Formula, Symmetry, Case, Method, Remark, High-frequency relative permittivity, experiment
DyFeO3, Pnma, on the r2SCAN+U structure, HSE06, on the structure from r²SCAN+U, 4.98, -
BaZnF4 (barium zinc fluoride), Cmc21, -, BLYP, -, 2.43, -
RTA (rubidium titanyl arsenate), -, -, BLYP, -, 3.74, -
BiCu3O2(SeO3)2Cl, Pmmn, on the r2SCAN+rVV10 structure, r²SCAN+rVV10 with independent particles and r²SCAN+rVV10's gap, -, 5.04, -
rock-salt barium oxide, -, -, PBEsol, -, 4.28, electronic permittivity = 4 (298 K)
BaZnP2O7 (barium zinc pyrophosphate), P-1, -, HSEsol, -, 2.78, -
wurtzite gallium nitride, P63mc, -, LDA, -, 5.69, electronic permittivity = 5.5
cubic perovskite potassium zinc fluoride, -, -, r2SCAN, -, 2.27, "electronic permittivity = 2.17 (single crystal, infrared reflectivity at room temperature)"
monoclinic double perovskite Sr2InNbO6, -, -, r²SCAN0, -, 3.90, -
CaTe2O5, P21/c, -, r²SCAN0, -, 3.24, -
CsCl-type TlBr, Pm-3m, -, PBE, -, 5.70, electronic permittivity = 5.41 (CsCl type)
rhombohedral B4C, R-3m, -, HSE06+D3, -, 7.23, -
trigonal selenium, P3221, -, HSE06+D3, -, 10.3, "electronic permittivity = 7.7 (trigonal, in the basal plane)"
Ba3NiTa2O9 (barium nickel tantalate), P-3m1, -, revPBE+D3, -, 5.33, -
tetragonal scheelite BiVO4, I41/a, on the r2SCAN+D4 structure, r2SCAN, -, 6.49, -
cadmium chromium selenide spinel, -, -, HSE06, -, 8.77, "electronic permittivity = 9 (spinel, 300 K)"
ilmenite-type cobalt titanate, -, r2SCAN-optimized structure, HSE06, on the structure from r²SCAN, 5.24, "electronic permittivity = 4.08 (ilmenite, single crystal, along c, 300 K, far-infrared reflectivity fit)"
barite (barium sulfate), -, -, HSE06+D3, -, 2.69, -
α-copper(I) azide, -, at the r2SCAN+rVV10 geometry, r2SCAN, -, 6.77, -
geikielite (MgTiO3), R-3, -, HSE06+D3, -, 4.11, -
barium tantalum oxide (Ba5Ta4O15), P-3m1, -, r²SCANh, -, 4.21, -
eulytite (bismuth orthosilicate), -, -, PBE+D3, -, 4.29, -
Ba3MgSb2O9, P63/mmc, -, revPBE, -, 3.96, -
Ca3Ga3TaSi2O14, P321, -, PBE, -, 3.50, -
NdPO4 (neodymium phosphate), P21/c, -, r²SCAN+D3, -, 3.32, -
Ag2MoO4 (silver molybdate), Fd-3m, -, PBE, -, 5.06, -
BaLa2ZnO5, I4/mcm, -, PBEsol, -, 4.90, -
hexagonal yttrium indium oxide, P63cm, -, LDA, -, 4.45, -
BaGa2Si2O8, C2/c, -, r²SCANh, -, 2.62, -
Ba9SrTi10O30, P4, -, r2SCAN, -, 5.47, -
anglesite (lead sulfate), Pnma, -, LDA, -, 3.90, -
2H-zinc sulfide, -, -, B3LYP, -, 5.15, "ZnS (zincblende, F-43m): electronic permittivity = 5"